{"formula": "ordered Sc0.25In0.25Al0.5N", "sg": "C2/m", "xc": "DFT-PBEsol", "static relative permittivity": 31}
{"formula": "MgTa2O6", "sg": "P42/mnm", "case": "+3% biaxial strain in the (001) plane", "xc": "revTPSS", "computed band gap [eV]": 2.9, "measured": "unstrained MgTa2O6 (P42/mnm): band gap = 4.28 eV (absorption edge in optical transmission)"}
{"formula": "HfCuInSe3", "sg": "Cmcm", "xc": "DFT-PBEsol", "a-axis length [angstrom]": 3.754, "lattice parameter b [angstrom]": 14.14, "lattice parameter c [angstrom]": 9.920, "density [g cm⁻³]": 7.489, "average nearest-neighbor distance [angstrom]": 2.576}
{"formula": "Ca2MgF6", "sg": "P-31m", "case": "-1.5% [0001] uniaxial strain", "xc": "DFT-r2SCAN", "E(ε) − E(0) [meV/atom]": 0.487, "σ (uniaxial, tension positive) [GPa]": -0.782}
{"formula": "Zn3CdMg2O6", "sg": "P3m1", "case": "biaxially strained by -1.6% in the (10-10) plane", "xc": "DFT-PBEsol", "remark": "without LO-TO splitting", "highest optical phonon frequency at Γ [1/cm]": 618}
{"formula": "Cd4Mg3S5Se2", "sg": "R3m", "xc": "DFT-PBEsol", "elastic stiffness constant C13 [GPa]": 40.38, "elastic stiffness constant C33 [GPa]": 87.57, "elastic stiffness constant C44 [GPa]": 14.34, "Hill-averaged Poisson ratio": 0.366, "v_L (polycrystal) [km/s]": 4.418, "v_t (polycrystal) [km/s]": 2.032}
{"formula": "gallium monosulfide (GaS)", "sg": "R-3m", "xc": "PBEsol on HSE06 bands+SOC", "remark": "doubtful", "direction-averaged μ_e at 300 K [cm² V⁻¹ s⁻¹]": 77.45, "electron mobility perpendicular to the c axis at 300 K [cm² V⁻¹ s⁻¹]": 68.18, "electron mobility parallel to c at 300 K [cm² V⁻¹ s⁻¹]": 96.01, "directionally averaged hole mobility at 300 K [cm² V⁻¹ s⁻¹]": 66.87, "μ_h (⊥ c, 300 K) [cm² V⁻¹ s⁻¹]": 20.58, "hole mobility μ_h along [001] at 300 K [cm² V⁻¹ s⁻¹]": 159.4, "measured": "GaS (P63/mmc): electron mobility = 25 cm²/(V s) (single crystal, 298 K, Hall mobility, n-type, under illumination, photo-Hall effect), electron mobility = 12 cm²/(V s) (Hall mobility), hole mobility = 5 cm²/(V s) (single crystal, 298 K, Hall mobility, p-type, under illumination, photo-Hall effect)"}
{"formula": "In2Au", "sg": "Fm-3m", "xc": "DFT-r2SCAN", "electron-phonon resistivity at 300 K [μΩ cm]": 8, "measured": "resistivity = 6.3 μΩ cm (273 K)"}
{"formula": "MoTaN2", "sg": "Pmma", "xc": "DFT-PBEsol", "average DOS within approximately ±0.2 eV of the Fermi level [states/eV per atom]": 0.440, "Voigt–Reuss–Hill shear modulus [GPa]": 201.4, "Hill-averaged Young's modulus [GPa]": 510.3, "Hill-averaged Poisson ratio": 0.267, "v_L (polycrystal) [km/s]": 7.143, "v_t (polycrystal) [km/s]": 4.028}
{"formula": "InTlSeCl6", "sg": "I-4", "case": "-0.8% [001] uniaxial strain", "xc": "MACE-MPA-0 (machine-learned potential)", "V/N [Å³ per atom]": 30}
{"formula": "ordered In0.25Ga0.75Te0.75Se0.25", "sg": "P3m1", "case": "biaxially strained by +1.5% in the (0001) plane", "xc": "r2SCAN+D3(BJ)", "computed E_g^dir [eV]": 0.669}
{"formula": "Sr2WO5", "sg": "C2/c", "xc": "DSH", "computed band gap [eV]": 5.1, "measured": "Sr2WO5 (Pna21): band gap = 4.0 eV (powder, UV-vis diffuse reflectance)"}
{"formula": "SnSi7", "sg": "Amm2", "case": "+1.5% uniaxial strain along [001]", "xc": "DFT-PBEsol", "E(ε) − E(0) [meV/atom]": 1.555, "σ (uniaxial, tension positive) [GPa]": 1.517}
{"formula": "Sn6Se2Te3S", "sg": "C2", "xc": "DFT-PBEsol", "lowest zone-center optical phonon frequency (negative if imaginary) [1/cm]": -36.37}
{"formula": "NiAs-type scandium monotelluride", "case": "+3% strain along [11-20], no Poisson relaxation", "xc": "r2SCAN+SOC", "average DOS within approximately ±0.2 eV of the Fermi level [states/eV per atom]": 0.813, "E(ε) − E(0) [meV/atom]": 6.878, "σ (uniaxial, tension positive) [GPa]": 2.603}
{"formula": "titanium(III) nitride (TiN)", "sg": "P63/mmc", "xc": "DFT-r2SCAN", "density [g cm⁻³]": 4.594, "average nearest-neighbor distance [angstrom]": 2.020, "a-axis length [angstrom]": 3.499, "lattice parameter c [angstrom]": 4.218, "shortest Ti–X distance (X any atom) [angstrom]": 2.020, "measured": "TiN (B1, Fm-3m): density = 5.39 g/cm³ (298 K, composition about TiN0.97)"}
{"formula": "wolframite-type InVO4", "sg": "P2/c", "xc": "DFT-r2SCAN", "V/N [Å³ per atom]": 11, "measured": "InVO4 (Cmcm): volume = 13.53 Å³/atom (diffraction)"}
{"formula": "ordered Cd0.5Hg0.25Zn0.25Te0.5Se0.25S0.25", "sg": "Pmm2", "xc": "DFT-r2SCAN", "E_f [eV atom⁻¹]": -0.5}
{"formula": "HfCu2BaS4", "sg": "I222", "xc": "PET-OMat-S (machine-learned potential)", "V/N [Å³ per atom]": 25}
{"formula": "CdSr4O5", "sg": "I4/mmm", "xc": "WC", "remark": "doubtful: it includes the strain energy of another functional's geometry", "E_f [eV atom⁻¹]": -2.5}
{"formula": "WSi5C6", "sg": "P3m1", "xc": "PET-OMat-S (machine-learned potential)", "Voigt–Reuss–Hill shear modulus [GPa]": 137.6, "Hill-averaged Young's modulus [GPa]": 339.5, "elastic stiffness constant C11 [GPa]": 418.9, "elastic stiffness constant C12 [GPa]": 120.4, "elastic stiffness constant C13 [GPa]": 84.65, "elastic stiffness constant C33 [GPa]": 497.8}
{"formula": "Ga4CaO7", "sg": "C2/c", "xc": "SevenNet-0 (machine-learned potential)", "V/N [Å³ per atom]": 14, "measured": "volume = 13.36 Å³/atom (diffraction)"}
{"formula": "PS", "sg": "C2/c", "case": "under an applied pressure of 2 GPa", "xc": "PET-MAD-S 1.6+D3(BJ) (machine-learned potential)", "V/N [Å³ per atom]": 21, "measured": "PS (C2/c) at ambient pressure: volume = 23.57 Å³/atom (diffraction)"}
{"formula": "CaCdF4", "sg": "P4/mmm", "xc": "PET-OMAD-S (machine-learned potential)", "v_t (polycrystal) [km/s]": 2.661, "Θ_D (elastic) [K]": 376.9}
{"formula": "Cu2ZnSiS2Te2", "sg": "C2", "case": "-1.5% biaxial strain in the (001) plane", "xc": "DFT-PBEsol", "computed band gap [eV]": 0.7}
{"formula": "LaMn2Ga2", "sg": "I4/mmm", "xc": "WC", "remark": "not the ground state", "magnetic moment per atom [μ_B/atom]": 1.3}
{"formula": "TaScN2O", "sg": "Fmm2", "xc": "DFT-HSE06", "computed band gap [eV]": 2.6}
{"formula": "ordered BeAs0.5P3.5", "sg": "P1", "xc": "DFT-PBEsol", "remark": "doubtful: the gap is so narrow that the bands may be inverted", "directionally averaged hole effective mass (harmonic mean) [mₑ]": 0.259}
{"formula": "RuLi2Cl6", "sg": "R-3", "xc": "rVV10", "compression modulus [GPa]": 22}
{"formula": "FeYSr2O6", "sg": "Fm-3m", "xc": "DFT-r2SCAN", "remark": "not the ground state", "V/N [Å³ per atom]": 13}
{"formula": "wolframite-type scandium orthoniobate", "xc": "DFT-r2SCAN", "E_f [eV atom⁻¹]": -3.4}
{"formula": "LaScS3", "sg": "Cmcm", "case": "on the lattice of LaYS3", "xc": "DFT-r2SCAN", "static relative permittivity": 30}